At the DFT (PBEsol) level, tetragonal Nb$_{2}$W$_{2}$CN (space group P4mm, No. 99) (remark: without LO-TO splitting) shows a highest optical phonon frequency at Γ of 651 cm-1. According to DFT (PBEsol), cubic Cs$_{2}$GeCl$_{6}$ (space group Fm-3m, No. 225) (remark: without LO-TO splitting) has a highest optical phonon frequency at Γ of 295 cm-1. According to DFT (PBEsol), tetragonal Ti$_{2}$RuCu (space group P4/mmm, No. 123) (remark: without LO-TO splitting) has a highest optical phonon frequency at Γ of 321 cm-1. At the DFT (PBEsol) level, tetragonal Ti$_{2}$CuAl (space group P4/mmm, No. 123) (remark: without LO-TO splitting) shows a highest optical phonon frequency at Γ of 368 cm-1. At the DFT (PBEsol) level, trigonal SrZn$_{2}$Sb$_{2}$ (space group P-3m1, No. 164) (remark: without LO-TO splitting) shows a highest optical phonon frequency at Γ of 171 cm-1. According to PET-MAD-S 1.6 (machine-learned potential), cubic Li$_{2}$S (ε$_{biax}$ = +3% in the (110) plane) (remark: without LO-TO splitting) has a highest optical phonon frequency at Γ of 364 cm-1. Experimentally, unstrained Li2S (Fm-3m) has a highest zone-centre phonon of 373 cm⁻¹ (powder, Raman spectroscopy). According to DFT (PBEsol), chalcopyrite ZnSnAs$_{2}$ (space group I-42d, No. 122) (remark: without LO-TO splitting) has a highest optical phonon frequency at Γ of 239 cm-1. At the DFT-LDA level, KScTe2 (space group R-3m) (remark: without LO-TO splitting) shows a highest optical phonon frequency at Γ of 243 cm-1.